{"compound": "Ca3As2P", "space_group": "P-62m", "method": "HSE06", "calculated band gap E_g [eV]": 0.5}
{"compound": "MoGa2O6", "space_group": "P4_2/mnm, tetragonal", "method": "HSE06", "calculated band gap E_g [eV]": 2.1}
{"compound": "LiScO2", "space_group": "I41/amd", "method": "DD-r2SCANH", "calculated band gap E_g [eV]": 7.0}
{"compound": "KAsTe2", "space_group": "C2, monoclinic", "method": "HSE06", "calculated band gap E_g [eV]": 1.3}
{"compound": "YNdCl3", "space_group": "C2/m, monoclinic", "system": "start: r²SCAN", "method": "GW (G0W0@r2SCAN)", "remark": "4f levels left out", "calculated band gap E_g [eV]": 1.3}
{"compound": "Mg4TeSe2S", "space_group": "P6_3/mmc, hexagonal", "method": "TASK", "calculated band gap E_g [eV]": 2.5}
{"compound": "SnZrO3", "space_group": "R-3, rhombohedral", "method": "HSE06", "calculated band gap E_g [eV]": 2.9}
{"compound": "SnY4N3", "space_group": "P6_3/mmc, hexagonal", "method": "r²SCAN", "calculated band gap E_g [eV]": 0.0}
{"compound": "ZnLi2S2", "space_group": "P3m1, trigonal", "method": "DD-RSH-CAM with spin-orbit coupling", "calculated band gap E_g [eV]": 4.2}
{"compound": "Ba2AsI", "space_group": "R-3m, rhombohedral", "method": "HSE06", "calculated band gap E_g [eV]": 1.8}
{"compound": "FeAs4", "space_group": "C2/m, monoclinic", "method": "HSE06", "calculated band gap E_g [eV]": 0.7}
{"compound": "BiSbTe3", "space_group": "Pnma, orthorhombic", "method": "HSE06+D3", "calculated band gap E_g [eV]": 0.6}
{"compound": "Ti4La4BaO15", "space_group": "P3c1, trigonal", "method": "G0W0 with spin-orbit coupling", "calculated band gap E_g [eV]": 4.9, "expt.": "Ti4La4BaO15 (P-3c1): band gap 3.85 eV (powder, diffuse reflectance onset)"}
{"compound": "CaGeO3 wollastonite", "space_group": "P-1", "method": "HSE06", "calculated band gap E_g [eV]": 5.4}
{"compound": "SnGa3Cu3Se8", "space_group": "P-4, tetragonal", "method": "HSE06", "calculated band gap E_g [eV]": 1.2}
{"compound": "monoclinic indium vanadate", "space_group": "C2/m, monoclinic", "method": "G0W0 with spin-orbit coupling", "calculated band gap E_g [eV]": 5.4}
{"compound": "SrGe4O9", "space_group": "P321", "method": "HSE06", "calculated band gap E_g [eV]": 5.2}
{"compound": "Be2MgP2", "space_group": "P-3m1, trigonal", "method": "HSE06", "calculated band gap E_g [eV]": 1.3}
{"compound": "chalcopyrite silver indium sulfide", "space_group": "I-42d, tetragonal", "method": "DD-r2SCANH with spin-orbit coupling", "calculated band gap E_g [eV]": 1.7, "expt.": "band gap 1.9 eV (chalcopyrite)"}
{"compound": "Al3ScN4", "space_group": "Cm, monoclinic", "method": "DD-r2SCANH", "calculated band gap E_g [eV]": 5.8}
{"compound": "CdGa4Sb4Se", "space_group": "R3m", "method": "HSE06 with spin-orbit coupling", "calculated band gap E_g [eV]": 0.6}
{"compound": "Sr2Al2O5", "space_group": "Ima2", "method": "HSE06", "calculated band gap E_g [eV]": 4.7}
{"compound": "scheelite-type samarium arsenate", "method": "HSE06", "remark": "4f levels left out", "calculated band gap E_g [eV]": 6.2}
{"compound": "Cu2Se3", "space_group": "Fdd2, orthorhombic", "method": "B3LYP", "calculated band gap E_g [eV]": 0.0}
{"compound": "Zn4O(AsO4)2", "space_group": "P21/c", "system": "start: r²SCAN", "method": "GW (G0W0@r2SCAN)", "calculated band gap E_g [eV]": 4.7}
{"compound": "ilmenite-type MgGeO3", "space_group": "R-3", "method": "DD-r2SCANH with spin-orbit coupling", "calculated band gap E_g [eV]": 7.6, "expt.": "MgGeO3 (Pbca): optical gap 5.68 eV (polycrystal, 295 K, diffuse reflectance)"}
{"compound": "bismuth tantalate (BiTaO4)", "space_group": "P-1, triclinic", "method": "r²SCAN", "calculated band gap E_g [eV]": 3.4, "expt.": "band gap 3.06 eV (powder, UV-vis diffuse reflectance)"}
{"compound": "ZnCdMg2Se4", "space_group": "I-42m, tetragonal", "method": "HSE06", "calculated band gap E_g [eV]": 2.7}
{"compound": "Zn3Rb2SiP4", "space_group": "C222, orthorhombic", "method": "G0W0 with spin-orbit coupling", "calculated band gap E_g [eV]": 1.7}
{"compound": "Sc5CuS8", "space_group": "F-43m, cubic", "method": "an optimally tuned hybrid with spin-orbit coupling", "calculated band gap E_g [eV]": 2.4}
{"compound": "BeInGaSe4", "space_group": "I-4", "method": "DD-r2SCANH with spin-orbit coupling", "calculated band gap E_g [eV]": 2.7}
{"compound": "In2Zn3O6", "space_group": "R3m, rhombohedral", "method": "r²SCAN", "calculated band gap E_g [eV]": 1.1, "expt.": "In2Zn3O6 (lamellar, wurtzite-type ZnO slabs interspersed with InO3 lamella, R-3m): band gap 2.6 eV"}